Simulation summary

rhombohedral potassium zinc arsenide K4ZnAs2 (space group R-3m) by DFT-PBEsol → volume 35.6 Å³/atom; vs experimental value: volume 36.67 Å³/atom (293 K, diffraction)
hexagonal tantalum vanadium nitride Ta4VN5 (space group P-6m2) by DFT-PBEsol → volume 10.2 Å³/atom